Simulation summary

| formula | symmetry | system | experiment | method | remark | result |
|---|---|---|---|---|---|---|
| ScAlN$_2$ | P4/mmm | (110) slab, 19.3 Å film | - | DFT (r2SCAN) | - | E$_{surf}$ 1.11 J/m² |
| TaMo3S6Te2 | P-6m2 | neutral Te vacancy, 36-atom cell | - | DFT (LDA) | - | N(E) within ~0.4 eV of E$_F$ 0.245 states/eV per atom |
| CuO | P4$_2$/mmc | - | CuO (C2/c): volume 10.11 Å³/atom (diffraction) | DFT-PBEsol | - | V/N 10.7 Å3/atom |
| rock-salt ScC | Fm$\bar{3}$m | (001) slab, 18.5 Å film | - | BLYP | - | E$_{vac}$ − E$_F$ 3.66 eV |
| ordered Al0.25In0.25Ga0.5P | I-42m | neutral Al_Ga, 32-atom supercell, elemental reference states | - | PET-MAD-S 1.6 (machine-learned potential) | - | defect formation energy -0.45 eV |
| W2MoGeSi5 | Cm | (010) surface, 6.8 Å film | - | DFT (r2SCAN) | - | N(E) within ~0.2 eV of E$_F$ 0.692 states/eV per atom |
| ZnCdHg10Te12 | P1 | - | - | rev-vdW-DF2 | - | V/N 31.6 Å3/atom |
| ZnZrI6 | R3 | neutral I interstitial, 32-atom cell | - | HSE06@PBE | doubtful | calculated width of the largest electronic gap close to E$_F$ 0.990 eV |
| beta-Si3N4 | P63/m | neutral Si vacancy, 28-atom cell, Si-rich | - | PBE+D3 | doubtful: it includes the strain energy of another functional's geometry | defect formation energy 11.16 eV |
| CoNiSi$_4$ | R$\bar{3}$m | (11$\bar{2}$0) slab, 3.8 Å film | - | DFT-PBEsol | doubtful: it includes the strain energy of another functional's geometry | E$_{surf}$ 1.75 J/m² |
| GeBi2Te4 | - | As substituting for Te (next to 3 Bi) in a sheet, 1 in 16 | - | DFT (r2SCAN) | doubtful | E$_{vac}$ − E$_F$ 5.13 eV |
| WP2 | C2/m | - | - | MACE-MPA-0 (machine-learned potential) | - | ΔH$_f$ -0.39 eV/atom |
| Si$_5$C$_3$ | Pm | Bi incorporated on the Si sublattice (site 4 of 5), 1 in 20 | - | LAK | - | N(E) within ~0.4 eV of E$_F$ 0.152 states/eV per atom |
| YScCu$_2$ | P4/mmm | - | - | WC | - | N(E) within ~0.4 eV of E$_F$ 0.788 states/eV per atom |
| Mg2Zn2SnSiO8 | Imm2 | - | - | rigid-ion Morse (force field) | - | aggregate shear-wave velocity V$_S$ 3.217 km/s; elastic-constant Debye temperature T$_D$ 489.4 K |
| Ge$_3$Si$_2$C | Cm | neutral Si vacancy (next to 1 C), 36-atom cell, from the pure elements | - | PET-MAD-S 1.6 (machine-learned potential) | - | defect formation energy 2.22 eV |